InF3 (space group R-3c), tin atom occupying an indium lattice site (SnIn), 25% Sn substitution | r2SCAN+D3(BJ)-ATM | calculated widest gap near the Fermi level: 4.194 eV | calculated gap between filled and empty levels: 0.000 eV; vs lab value: undoped InF3 (R-3c): band gap = 8.2 eV
TiBi2MgO6 (space group R3) | hybrid DFT (HSE06) | calculated widest gap near the Fermi level: 3.869 eV | calculated gap between filled and empty levels: 3.869 eV
Ca4GeN4 (space group P2_1/c) | DFT (LDA) | calculated widest gap near the Fermi level: 1.485 eV | calculated gap between filled and empty levels: 1.485 eV
double perovskite InAgCs2Br6, selenium atom occupying a bromine lattice site (SeBr), 8.33% Se substitution | hybrid DFT (HSE06) | calculated widest gap near the Fermi level: 0.988 eV | calculated gap between filled and empty levels: 0.988 eV | net spin moment of the cell: 1 μB | largest spin moment on one atom: 0.443 μB; vs lab value: undoped InAgCs2Br6 (Fm-3m): optical gap = 2.36 eV (powder, diffuse reflectance)
corundum-type Ga2O3, nitrogen atom occupying an oxygen lattice site (NO), 16.7% N substitution | DFT (PBEsol) | calculated widest gap near the Fermi level: 1.483 eV | calculated gap between filled and empty levels: 0.193 eV; vs lab value: undoped Ga2O3 (α, corundum, R-3c): band gap = 5.1 eV
GaInS3 (space group Cm) | revPBE | calculated widest gap near the Fermi level: 1.098 eV | calculated gap between filled and empty levels: 1.098 eV; vs lab value: GaInS3 (P61): band gap = 2.73 eV (imaging spectroscopic ellipsometry)
β-Si3N4, neutral hydrogen in an interstitial position (H_i), periodic cell with 28 atoms | DFT (LDA) | calculated widest gap near the Fermi level: 3.873 eV | calculated gap between filled and empty levels: 0.000 eV; vs lab value: undoped Si3N4 (cubic spinel, Fd-3m): band gap = 4.8 eV (powder, soft X-ray absorption and emission spectroscopy)
rock-salt NaBr (space group Fm-3m), neutral bromine vacancy (VBr), periodic cell with 32 atoms | HSE06@PBE | calculated widest gap near the Fermi level: 3.895 eV | calculated gap between filled and empty levels: 0.404 eV | net spin moment of the cell: 1 μB | largest spin moment on one atom: 0.012 μB; vs lab value: undoped NaBr (rock-salt, Fm-3m): band gap = 7.5 eV (approximate)